Experimentally, unstrained MnRbSb (P4/nmm) has an ordered moment of 4.22 μB (powder, for Mn, 9.9 K, neutron diffraction). When MnRbSb (P4/nmm, no. 129) (on the lattice of RbMnAs) is calculated with rev-vdW-DF2 (remark: doubtful: this method may have relaxed the cell to another structure than the given one), the mean density of states in a window of roughly ±0.2 eV centred on E_F is 0.533 states/eV per atom, the maximum local spin moment is 3.290 μB, the magnetocrystalline anisotropy energy (positive for an easy axis) is 0.183 meV per atom, the magnetocrystalline anisotropy constant K (K > 0 for an easy axis) is 0.958 MJ/m³ and the orbital moment m_orb of the most strongly magnetic element is 0.042 μB.

When Ba3Mg4Sr (P4/mmm, no. 123) (-1.5% uniaxial strain along [001]) is calculated with DFT-LDA, the mean density of states in a window of roughly ±0.2 eV centred on E_F is 0.747 states/eV per atom and the longitudinal stress in uniaxial tension (+) or compression (−) is -0.258 GPa.